## VSBr (P21/m, no. 11)
r2SCAN+rVV10 results
electron effective mass parallel to the layers: 2.8 m₀
electron density-of-states effective mass: 4.0 m₀
effective conduction band density of states (300 K): 2e+20 cm⁻³
CB1–CB2 separation within the CBM spin channel: 0.00 eV
ΔE from CBM to opposite-spin CBM: 0.30 eV
hole effective mass mh*: 2.3 m₀

## Sn2PuKF8 (P-1, no. 2)
r²SCAN results
electron effective mass parallel to the layers: 21 m₀
electron density-of-states effective mass: 9.7 m₀
effective conduction band density of states (300 K): 7.6e+20 cm⁻³
CB1–CB2 separation within the CBM spin channel: 0.33 eV
ΔE from CBM to opposite-spin CBM: 0.65 eV
effective hole mass for density of states calculations: 32 m₀

## SnF2 (C2/m, no. 12)
r2SCAN+rVV10 results
electron effective mass parallel to the layers: 0.71 m₀
electron density-of-states effective mass: 1.5 m₀
effective conduction band density of states (300 K): 4.7e+19 cm⁻³
energy offset of the second conduction band from the first: 0.35 eV
hole effective mass mh*: 1.5 m₀
effective mass of holes within the layers: 1.3 m₀

## ZrPbBr6 (C2/m, no. 12)
r2SCAN+rVV10 results
electron effective mass parallel to the layers: 1.5 m₀
electron density-of-states effective mass: 3.4 m₀
effective conduction band density of states (300 K): 1.6e+20 cm⁻³
energy offset of the second conduction band from the first: 0.10 eV
hole effective mass mh*: 0.69 m₀
effective mass of holes within the layers: 0.48 m₀

## C6H17Ag2N3O5S2 (P21)
r2SCAN+rVV10 results
electron effective mass parallel to the layers: 0.82 m₀
electron density-of-states effective mass: 2.9 m₀
effective conduction band density of states (300 K): 1.3e+20 cm⁻³
energy offset of the second conduction band from the first: 0.25 eV
hole effective mass mh*: 9.5 m₀
effective mass of holes within the layers: 6.3 m₀

## HoSI (Pmmn, no. 59)
r2SCAN+rVV10 results
electron effective mass parallel to the layers: 0.71 m₀
electron density-of-states effective mass: 1.2 m₀
effective conduction band density of states (300 K): 3.3e+19 cm⁻³
energy offset of the second conduction band from the first: 0.18 eV
hole effective mass mh*: 0.88 m₀
effective mass of holes within the layers: 0.93 m₀

## ordered TiI0.5Br1.5 (Pmn21, no. 31)
r2SCAN+U+rVV10 results
electron effective mass parallel to the layers: 3.7 m₀
electron density-of-states effective mass: 5.9 m₀
effective conduction band density of states (300 K): 3.6e+20 cm⁻³
CB1–CB2 separation within the CBM spin channel: 0.01 eV
hole effective mass mh*: 8.7 m₀
effective mass of holes within the layers: 5.8 m₀

## C12H10Mn2N4O10 (P21/c, no. 14)
r2SCAN+rVV10 results
electron effective mass parallel to the layers: 20 m₀
electron density-of-states effective mass: 11 m₀
effective conduction band density of states (300 K): 9.1e+20 cm⁻³
CB1–CB2 separation within the CBM spin channel: 0.00 eV
effective hole mass for density of states calculations: 24 m₀
effective density of states in the valence band at room temperature: 3e+21 cm⁻³

## DyYS2Br2 (Pmm2)
r2SCAN+rVV10 results
electron effective mass parallel to the layers: 0.78 m₀
electron density-of-states effective mass: 1.0 m₀
effective conduction band density of states (300 K): 2.5e+19 cm⁻³
energy offset of the second conduction band from the first: 0.15 eV
hole effective mass mh*: 0.58 m₀
effective mass of holes within the layers: 0.39 m₀

## InHg2TlBr4 (P1, no. 1)
r2SCAN+rVV10 results
electron effective mass parallel to the layers: 0.55 m₀
electron density-of-states effective mass: 1.3 m₀
effective conduction band density of states (300 K): 3.8e+19 cm⁻³
energy offset of the second conduction band from the first: 0.24 eV
hole effective mass mh*: 0.88 m₀
effective mass of holes within the layers: 0.74 m₀

## CdC2O4·3H2O (P-1)
r2SCAN+rVV10 results
electron effective mass parallel to the layers: 6.1 m₀
electron density-of-states effective mass: 11 m₀
effective conduction band density of states (300 K): 9.2e+20 cm⁻³
energy offset of the second conduction band from the first: 0.07 eV
hole effective mass mh*: 6.0 m₀
effective mass of holes within the layers: 4.6 m₀

## C8H8CoN4O2S2 (P21/c)
r2SCAN+rVV10 results
electron effective mass parallel to the layers: 4.2 m₀
electron density-of-states effective mass: 7.3 m₀
effective conduction band density of states (300 K): 4.9e+20 cm⁻³
CB1–CB2 separation within the CBM spin channel: 0.00 eV
hole effective mass mh*: 3.7 m₀
effective mass of holes within the layers: 2.6 m₀

## TlHBr (Immm, no. 71)
r2SCAN+rVV10 results
electron effective mass parallel to the layers: 0.34 m₀
electron density-of-states effective mass: 1.1 m₀
effective conduction band density of states (300 K): 2.8e+19 cm⁻³
energy offset of the second conduction band from the first: 0.58 eV
hole effective mass mh*: 0.73 m₀
effective mass of holes within the layers: 0.49 m₀

## Sn3O4 (P21/c, no. 14)
r2SCAN+rVV10 results
electron effective mass parallel to the layers: 0.46 m₀
electron density-of-states effective mass: 1.0 m₀
effective conduction band density of states (300 K): 2.7e+19 cm⁻³
energy offset of the second conduction band from the first: 0.52 eV
hole effective mass mh*: 1.6 m₀
effective mass of holes within the layers: 1.5 m₀

## PtSe2Cl2 (C2/m, no. 12)
r2SCAN+rVV10 results
electron effective mass parallel to the layers: 0.93 m₀
electron density-of-states effective mass: 4.3 m₀
effective conduction band density of states (300 K): 2.2e+20 cm⁻³
energy offset of the second conduction band from the first: 0.43 eV
hole effective mass mh*: 0.74 m₀
effective mass of holes within the layers: 0.52 m₀

## TiS3 (P21/m, no. 11)
r2SCAN+rVV10 results
electron effective mass parallel to the layers: 0.66 m₀
electron density-of-states effective mass: 1.2 m₀
effective conduction band density of states (300 K): 3.4e+19 cm⁻³
energy offset of the second conduction band from the first: 0.31 eV
hole effective mass mh*: 0.77 m₀
effective mass of holes within the layers: 0.52 m₀
observed: hole mass = 0.37 m_e (along a, nano-ARPES)

## AgNH3Br (P21/m, no. 11)
r2SCAN+rVV10 results
electron effective mass parallel to the layers: 0.46 m₀
electron density-of-states effective mass: 0.43 m₀
effective conduction band density of states (300 K): 7e+18 cm⁻³
energy offset of the second conduction band from the first: 2.04 eV
hole effective mass mh*: 2.0 m₀
effective mass of holes within the layers: 2.2 m₀

## LiBrCl4 (P-1, no. 2)
r2SCAN+rVV10 results
electron effective mass parallel to the layers: 0.40 m₀
electron density-of-states effective mass: 4.8 m₀
effective conduction band density of states (300 K): 2.6e+20 cm⁻³
energy offset of the second conduction band from the first: 0.00 eV
hole effective mass mh*: 6.9 m₀
effective mass of holes within the layers: 5.4 m₀

## C7H8O9PbS (P-1, no. 2)
r2SCAN+rVV10 results
electron effective mass parallel to the layers: 6.1 m₀
electron density-of-states effective mass: 4.8 m₀
effective conduction band density of states (300 K): 2.6e+20 cm⁻³
energy offset of the second conduction band from the first: 0.07 eV
hole effective mass mh*: 7.2 m₀
effective mass of holes within the layers: 22 m₀

## IrBrCl2 (C2/m, no. 12)
r2SCAN+rVV10 results
electron effective mass parallel to the layers: 2.4 m₀
electron density-of-states effective mass: 3.6 m₀
effective conduction band density of states (300 K): 1.7e+20 cm⁻³
energy offset of the second conduction band from the first: 0.00 eV
hole effective mass mh*: 1.5 m₀
effective mass of holes within the layers: 1.3 m₀

## V2O5 (Pnma, no. 62)
r2SCAN+rVV10 results
electron effective mass parallel to the layers: 2.5 m₀
electron density-of-states effective mass: 5.0 m₀
effective conduction band density of states (300 K): 2.8e+20 cm⁻³
energy offset of the second conduction band from the first: 0.00 eV
hole effective mass mh*: 4.5 m₀
effective mass of holes within the layers: 3.7 m₀

## CdH10C8O12 (P-1, no. 2)
r2SCAN+rVV10 results
electron effective mass parallel to the layers: 3.4 m₀
electron density-of-states effective mass: 7.2 m₀
effective conduction band density of states (300 K): 4.8e+20 cm⁻³
energy offset of the second conduction band from the first: 0.37 eV
hole effective mass mh*: 2.1 m₀
effective mass of holes within the layers: 1.4 m₀

## ZnLiI3 (P-1, no. 2)
r2SCAN+rVV10 results
electron effective mass parallel to the layers: 0.70 m₀
electron density-of-states effective mass: 1.2 m₀
effective conduction band density of states (300 K): 3.2e+19 cm⁻³
energy offset of the second conduction band from the first: 0.50 eV
hole effective mass mh*: 1.5 m₀
effective mass of holes within the layers: 3.0 m₀

## RhTeI (C2/m)
r2SCAN+rVV10 results
electron effective mass parallel to the layers: 0.35 m₀
electron density-of-states effective mass: 1.1 m₀
effective conduction band density of states (300 K): 2.8e+19 cm⁻³
energy offset of the second conduction band from the first: 0.26 eV
hole effective mass mh*: 1.3 m₀
effective mass of holes within the layers: 1.2 m₀

## YPoBr (Pmmn, no. 59)
r2SCAN+rVV10 results
electron effective mass parallel to the layers: 0.63 m₀
electron density-of-states effective mass: 1.4 m₀
effective conduction band density of states (300 K): 4.3e+19 cm⁻³
energy offset of the second conduction band from the first: 0.00 eV
hole effective mass mh*: 0.42 m₀
effective mass of holes within the layers: 0.28 m₀

## AuAsSe (P21/c, no. 14)
r2SCAN+rVV10 results
electron effective mass parallel to the layers: 0.15 m₀
electron density-of-states effective mass: 0.35 m₀
effective conduction band density of states (300 K): 5.3e+18 cm⁻³
energy offset of the second conduction band from the first: 0.50 eV
hole effective mass mh*: 0.54 m₀
effective mass of holes within the layers: 0.49 m₀

## PaSbS4 (C2/m)
r2SCAN+rVV10 results
electron effective mass parallel to the layers: 2.1 m₀
electron density-of-states effective mass: 7.2 m₀
effective conduction band density of states (300 K): 4.8e+20 cm⁻³
energy offset of the second conduction band from the first: 0.13 eV
hole effective mass mh*: 0.73 m₀
effective mass of holes within the layers: 0.56 m₀

## Mn3Sb2O4I4 (Cmce, no. 64)
r2SCAN+U+rVV10 results
electron effective mass parallel to the layers: 1.3 m₀
electron density-of-states effective mass: 3.3 m₀
effective conduction band density of states (300 K): 1.5e+20 cm⁻³
CB1–CB2 separation within the CBM spin channel: 0.01 eV
hole effective mass mh*: 3.3 m₀
effective mass of holes within the layers: 2.2 m₀

## ScSI (Pmmn)
r2SCAN+rVV10 results
electron effective mass parallel to the layers: 1.5 m₀
electron density-of-states effective mass: 5.6 m₀
effective conduction band density of states (300 K): 3.3e+20 cm⁻³
energy offset of the second conduction band from the first: 0.00 eV
hole effective mass mh*: 0.49 m₀
effective mass of holes within the layers: 0.37 m₀

## InBiCl6 (C2, no. 5)
r2SCAN+rVV10 results
electron effective mass parallel to the layers: 1.8 m₀
electron density-of-states effective mass: 2.5 m₀
effective conduction band density of states (300 K): 1e+20 cm⁻³
energy offset of the second conduction band from the first: 0.23 eV
hole effective mass mh*: 3.3 m₀
effective mass of holes within the layers: 3.5 m₀

## C16H20Mo6N6O22Zn (P-1)
r2SCAN+rVV10 results
electron effective mass parallel to the layers: 1.8 m₀
electron density-of-states effective mass: 5.8 m₀
effective conduction band density of states (300 K): 3.5e+20 cm⁻³
energy offset of the second conduction band from the first: 0.00 eV
hole effective mass mh*: 25 m₀
effective mass of holes within the layers: 19 m₀

## KHICl (Pm, no. 6)
r2SCAN+rVV10 results
electron effective mass parallel to the layers: 0.48 m₀
electron density-of-states effective mass: 0.44 m₀
effective conduction band density of states (300 K): 7.2e+18 cm⁻³
energy offset of the second conduction band from the first: 1.06 eV
hole effective mass mh*: 1.6 m₀
effective mass of holes within the layers: 1.1 m₀